DFT results

At the r2SCAN meta-GGA level, BaGe6N8 (space group No. 44) shows a calculated lowest direct bandgap of 3.75 eV.
According to r2SCAN+rVV10, CuAu-type copper indium telluride has a calculated lowest direct bandgap of 0.34 eV and a calculated band gap with SOC of 0.17 eV. Experimentally, CuInTe2 (I-42d) has a band gap of 0.95 eV. Experimentally, CuInTe2 (I-42d) has a band gap of 1.06 eV.
At the r2SCAN meta-GGA level, Ca2LaN4Ta (space group No. 31) shows a calculated lowest direct bandgap of 2.53 eV and a calculated band gap with SOC of 2.52 eV.
At the r2SCAN+rVV10 level, strontium hypophosphite (space group No. 15) shows a calculated lowest direct bandgap of 6.05 eV.
At the r2SCAN+rVV10 level, hafnium diselenide (space group No. 166) shows a calculated lowest direct bandgap of 1.74 eV and a calculated band gap with SOC of 0.51 eV. Experiment gives HfSe2 (1T, P-3m1) a smallest direct gap of 2.02 eV (reflectivity). Experiment gives HfSe2 (phase not stated) a band gap of 1.13 eV (single crystal, 298 K, indirect, E perpendicular to c, optical transmission).
According to r2SCAN meta-GGA, N2O3Ti3 (space group No. 36) has a calculated lowest direct bandgap of 2.21 eV.
According to r2SCAN+U, CrF6Zn (space group No. 148) has a calculated lowest direct bandgap of 1.09 eV.
According to r2SCAN meta-GGA, CuLaSSe (space group No. 14) has a calculated lowest direct bandgap of 1.12 eV.